DFT results

Ge₆Si [C2/m, no. 12], Al_{Ge} center (site 3 of 6), 1 in 36
functional: r²SCAN
lattice constant a: 6.913 Å
lattice constant b: 3.991 Å
lattice constant c: 22.87 Å
mean distance from the doped site to its 4 nearest neighbours: 2.452 Å
change in volume per atom: 0.221 %

In₂HgS₄ [I4₁/amd, no. 141], Si_{In} center, 1 in 8
functional: GGA-PBEsol
lattice constant a: 7.651 Å
lattice constant c: 10.76 Å
mean distance from the doped site to its 6 nearest neighbours: 2.387 Å
change in volume per atom: -2.010 %

Ge₂Si₅ [Cm, no. 8], As_{Ge} center (site 3 of 4), 12.5% As
functional: GGA-PBEsol
lattice constant a: 12.87 Å
lattice constant b: 3.907 Å
lattice constant c: 11.64 Å
mean distance from the doped site to its 4 nearest neighbours: 2.437 Å
change in volume per atom: -0.311 %

PtBaSi₃ [I4mm, no. 107], Ca_{Ba} center, 1 in 5
functional: r²SCAN
lattice constant a: 4.399 Å
lattice constant c: 9.976 Å
mean distance from the doped site to its 17 nearest neighbours: 3.309 Å
change in volume per atom: -2.081 %

Sn₂Si₃Ge₅ [C2, no. 5], Ga_{Si} center (site 1 of 2), 1 in 9
functional: GGA-PBEsol
lattice constant a: 12.91 Å
lattice constant b: 5.745 Å
lattice constant c: 9.128 Å
mean distance from the doped site to its 4 nearest neighbours: 2.443 Å
change in volume per atom: 0.553 %

SnCoRu₂ [Fm3̄m, no. 225], Mo_{Ru} center, 1 in 16
functional: GGA-PBE
remark: doubtful
lattice constant a: 6.202 Å
mean distance from the doped site to its 8 nearest neighbours: 2.702 Å
change in volume per atom: 0.172 %

Al₂Cu₂Ti₃ [I4mm, no. 107], Pt_{Cu} center (site 2 of 2), 10% Pt
functional: r²SCAN
lattice constant a: 2.876 Å
lattice constant c: 25.19 Å
mean distance from the doped site to its 12 nearest neighbours: 2.735 Å
change in volume per atom: 0.650 %

θ-Ga₂Cu [P4/mmm, no. 123], Al_{Ga} center, 12.5% Al
functional: GGA-PBEsol
lattice constant a: 2.803 Å
lattice constant c: 5.745 Å
mean distance from the doped site to its 9 nearest neighbours: 2.658 Å
change in volume per atom: -0.057 %

BiK₂SbTe₄ [C2/m, no. 12]
functional: GGA-PBEsol
lattice constant a: 16.57 Å
lattice constant b: 4.468 Å
lattice constant c: 7.725 Å
density: 5.402 g/cm³
mean distance to the nearest neighbour: 3.185 Å
β of the conventional cell: 98.87 °

SnSi₂Ge₃ [Cm, no. 8], P_{Ge} center (site 6 of 6), 1 in 18
functional: r²SCAN
lattice constant a: 13.31 Å
lattice constant b: 4.055 Å
lattice constant c: 11.46 Å
mean distance from the doped site to its 4 nearest neighbours: 2.384 Å
change in volume per atom: -0.837 %

GaInN₂ [Cm, no. 8], Si_{Ga} center (site 2 of 3), 1 in 9
functional: r²SCAN
lattice constant a: 12.48 Å
lattice constant b: 3.336 Å
lattice constant c: 7.929 Å
mean distance from the doped site to its 4 nearest neighbours: 1.803 Å
change in volume per atom: -0.476 %

NbTaSc₂O₈ [P2, no. 3]
functional: GGA-PBEsol
lattice constant a: 4.808 Å
lattice constant b: 5.673 Å
lattice constant c: 5.090 Å

TiFe [Pm-3m], Co substituting for Fe, 6.25% Co
functional: GGA-PBEsol
lattice constant a: 2.921 Å
mean distance from the doped site to its 8 nearest neighbours: 2.541 Å
change in volume per atom: 0.091 %

lautite (CuAsS) [Pnma, no. 62]
functional: r²SCAN
lattice constant a: 11.34 Å
lattice constant b: 3.769 Å
lattice constant c: 5.410 Å
observed: a = 11.356, b = 3.754, c = 5.453 Å (diffraction, on the paper's own axes)

SnAl₃Y₂Si [Cm, no. 8], In_{Sn} center, 1 in 4
functional: GGA-PBEsol
lattice constant a: 10.40 Å
lattice constant b: 4.111 Å
lattice constant c: 6.780 Å
mean distance from the doped site to its 9 nearest neighbours: 2.917 Å
change in volume per atom: 0.011 %

rutile-type SiO₂, under -3.6% of biaxial strain in the (001) plane
functional: GGA-PBE
lattice constant a: 4.081 Å
lattice constant c: 2.749 Å
observed: unstrained SiO2 (stishovite, P42/mnm): a = 4.18, c = 2.65 Å (298 K)

Cs2MgCdBr6 [P-3m1]
functional: r²SCAN
lattice constant a: 7.707 Å
lattice constant c: 6.654 Å
density: 4.279 g/cm³
mean distance to the nearest neighbour: 2.932 Å
shortest distance between two atoms: 2.690 Å

Mo₃WTe₈ [Imm2, no. 44]
functional: rev-vdW-DF2
lattice constant a: 3.535 Å
lattice constant b: 28.14 Å
lattice constant c: 6.123 Å

SnCu₂S₃ [Cc, no. 9], Hg_{Cu} center (site 2 of 2), 8.33% Hg
functional: GGA-PBE
lattice constant a: 6.767 Å
lattice constant b: 11.70 Å
lattice constant c: 6.827 Å
mean distance from the doped site to its 4 nearest neighbours: 2.592 Å
change in volume per atom: 2.979 %

TaScO₄ [Pc, no. 7], F_{O} center (site 4 of 4), 12.5% F
functional: DFT-LDA
lattice constant a: 4.993 Å
lattice constant b: 5.027 Å
lattice constant c: 5.163 Å
mean distance from the doped site to its 3 nearest neighbours: 2.141 Å
change in volume per atom: 1.845 %

NaAg3I4 [P-43m]
functional: GGA-PBEsol
lattice constant a: 6.601 Å
density: 4.931 g/cm³
mean distance to the nearest neighbour: 2.836 Å
mean distance from Na to its 4 nearest neighbours: 3.011 Å

CuAl [P4/mmm, no. 123], Co_{Cu} center, under +1.5% of biaxial strain in the (001) plane, 1 in 16
functional: GGA-PBEsol
lattice constant a: 2.860 Å
lattice constant c: 3.115 Å
mean distance from the doped site to its 14 nearest neighbours: 2.693 Å
change in volume per atom: -1.725 %

Sn3Si3N8 [Pm], B substituting for Si (site 1 of 3), 1 in 6
functional: r²SCAN
lattice constant a: 8.141 Å
lattice constant b: 3.107 Å
lattice constant c: 8.115 Å
mean distance from the doped site to its 4 nearest neighbours: 1.635 Å
change in volume per atom: -2.594 %

WSTe [R3m]
functional: PBE+D3(BJ)
lattice constant a: 3.327 Å
lattice constant c: 19.31 Å
density: 9.246 g/cm³
mean distance to the nearest neighbour: 2.523 Å
mean spacing of the layers: 6.437 Å